Crystal, Space group, Case, measured, Method, Remark, Result
CuO2Tl, "R-3m, No. 166", -, -, DFT (r2SCAN), -, electronic DOS in a window of about ±0.2 eV centered on the Fermi energy 0.497 states/eV per atom; average v_F 1.493 10⁵ m/s
TaNi2Si2, I4/mmm, at 10 GPa, -, hybrid DFT (HSE06), -, electronic DOS in a window of about ±0.2 eV centered on the Fermi energy 0.259 states/eV per atom
Ca4PdZn, "P4/mmm, No. 123", -, -, DFT (r2SCAN), -, electronic DOS in a window of about ±0.2 eV centered on the Fermi energy 0.669 states/eV per atom; direction-averaged Drude plasma frequency 3.884 eV; in-plane Drude plasma frequency 3.589 eV; c-axis Drude plasma frequency 4.414 eV; direction-averaged ρλ 19.96 10⁻¹⁶ Ω m²; resistivity–mean free path product in the basal plane 21.94 10⁻¹⁶ Ω m²
S3Se2TeTi3, "R3, No. 146", "uniaxially strained by +3.6% along [0001], zero transverse strain", -, HSE06+D3(BJ), -, electronic DOS in a window of about ±0.2 eV centered on the Fermi energy 0.155 states/eV per atom; strain energy E_s 4.228 meV per atom; axial stress under uniaxial loading (tensile positive) 1.722 GPa
AgC2SnTi4, "P-6m2, No. 187", -, -, r²SCAN+rVV10, -, electronic DOS in a window of about ±0.2 eV centered on the Fermi energy 0.573 states/eV per atom
FeGa, "P6/mmm, No. 191", -, -, vdW-DF-cx, -, electronic DOS in a window of about ±0.2 eV centered on the Fermi energy 0.544 states/eV per atom; spin polarisation near the Fermi level -17.51 %; highest spin magnetic moment among all atomic sites 1.810 μB
SiVZr, "P4/nmm, No. 129", -, -, SCAN, -, electronic DOS in a window of about ±0.2 eV centered on the Fermi energy 0.466 states/eV per atom
Co4N, "Pm-3m, No. 221", -, "Co4N (Pm-3m): ordered moment 1.75 μB (film, for Co, 17 K, polarised neutron reflectivity at 0.5 T)", TASK, -, electronic DOS in a window of about ±0.2 eV centered on the Fermi energy 0.924 states/eV per atom; spin polarisation near the Fermi level -88.11 %; highest spin magnetic moment among all atomic sites 2.078 μB
Y4PSb3, Cmmm, -, -, DFT (r2SCAN), -, electronic DOS in a window of about ±0.2 eV centered on the Fermi energy 0.106 states/eV per atom; shear modulus (VRH average) 43.82 GPa; Hill-averaged Young's modulus 108.4 GPa; polycrystalline Poisson's ratio ν (Hill average) 0.237; longitudinal wave speed c_L in a polycrystal 4.786 km s⁻¹; transverse wave speed c_T in a polycrystalline solid 2.809 km s⁻¹
Ag5Ni2, "C2/m, No. 12", -, -, DFT (r2SCAN), -, electronic DOS in a window of about ±0.2 eV centered on the Fermi energy 0.578 states/eV per atom
Ba2MgInZn2Ga4, C222, -1% biaxial strain in the (001) plane, -, DFT-PBEsol, doubtful, electronic DOS in a window of about ±0.2 eV centered on the Fermi energy 0.421 states/eV per atom
TiPtGe, P-6m2, -, -, r²SCAN+rVV10, -, electronic DOS in a window of about ±0.2 eV centered on the Fermi energy 0.390 states/eV per atom
Fe5Ni, "P2/m, No. 10", -, -, DFT (LDA), -, electronic DOS in a window of about ±0.2 eV centered on the Fermi energy 0.935 states/eV per atom; spin polarisation near the Fermi level -57.56 %; highest spin magnetic moment among all atomic sites 2.650 μB
BaO6RhSi, "P312, No. 149", -, -, LDA+U, -, electronic DOS in a window of about ±0.2 eV centered on the Fermi energy 0.691 states/eV per atom; spin polarisation near the Fermi level 13.34 %; highest spin magnetic moment among all atomic sites 0.455 μB
Ca3Ag, P-6m2, -, -, LDA (VWN), -, electronic DOS in a window of about ±0.2 eV centered on the Fermi energy 0.900 states/eV per atom
SiTa2, "I4/mcm, No. 140", +1.2% [100] uniaxial strain, -, OFR2, -, electronic DOS in a window of about ±0.2 eV centered on the Fermi energy 0.544 states/eV per atom; strain energy E_s 1.552 meV per atom; axial stress under uniaxial loading (tensile positive) 2.837 GPa
HfN3NbTi, "I4mm, No. 107", -, -, OFR2, -, electronic DOS in a window of about ±0.2 eV centered on the Fermi energy 0.335 states/eV per atom
Ir2Mg3Si2Zn, "P3m1, No. 156", -, -, DFT (LDA), -, electronic DOS in a window of about ±0.2 eV centered on the Fermi energy 0.225 states/eV per atom
CN3Nb2W2, "P3m1, No. 156", -, -, optPBE-vdW, -, electronic DOS in a window of about ±0.2 eV centered on the Fermi energy 0.265 states/eV per atom
BaLu2As2, I4/mmm, on the lattice of BaSc2As2, -, hybrid DFT (HSE06), -, electronic DOS in a window of about ±0.2 eV centered on the Fermi energy 0.656 states/eV per atom
Ba4NiZn, "P4/mmm, No. 123", -, -, DFT-PBEsol, -, electronic DOS in a window of about ±0.2 eV centered on the Fermi energy 0.983 states/eV per atom; shear modulus (VRH average) 9.57 GPa; Hill-averaged Young's modulus 24.25 GPa; C11 41.77 GPa; C12 9.13 GPa; C13 8.11 GPa
Au2Ge2LaZn, "P-3m1, No. 164", -, -, DFT (r2SCAN), -, electronic DOS in a window of about ±0.2 eV centered on the Fermi energy 0.412 states/eV per atom; direction-averaged Drude plasma frequency 4.274 eV; in-plane Drude plasma frequency 4.272 eV; c-axis Drude plasma frequency 4.278 eV; direction-averaged ρλ 16.32 10⁻¹⁶ Ω m²; resistivity–mean free path product in the basal plane 17.35 10⁻¹⁶ Ω m²
IrPrPt, "Imma, No. 74", -, -, vdW-DF-cx+U+SOC, -, electronic DOS in a window of about ±0.2 eV centered on the Fermi energy 0.617 states/eV per atom; highest spin magnetic moment among all atomic sites 1.904 μB; maximum magnitude of the site-projected orbital moment 0.987 μB
Ni3Ga, Pm-3m, -, -, DFT-PBEsol, -, electronic DOS in a window of about ±0.2 eV centered on the Fermi energy 0.924 states/eV per atom; average v_F 2.367 10⁵ m/s; spin polarisation near the Fermi level -39.95 %; highest spin magnetic moment among all atomic sites 0.272 μB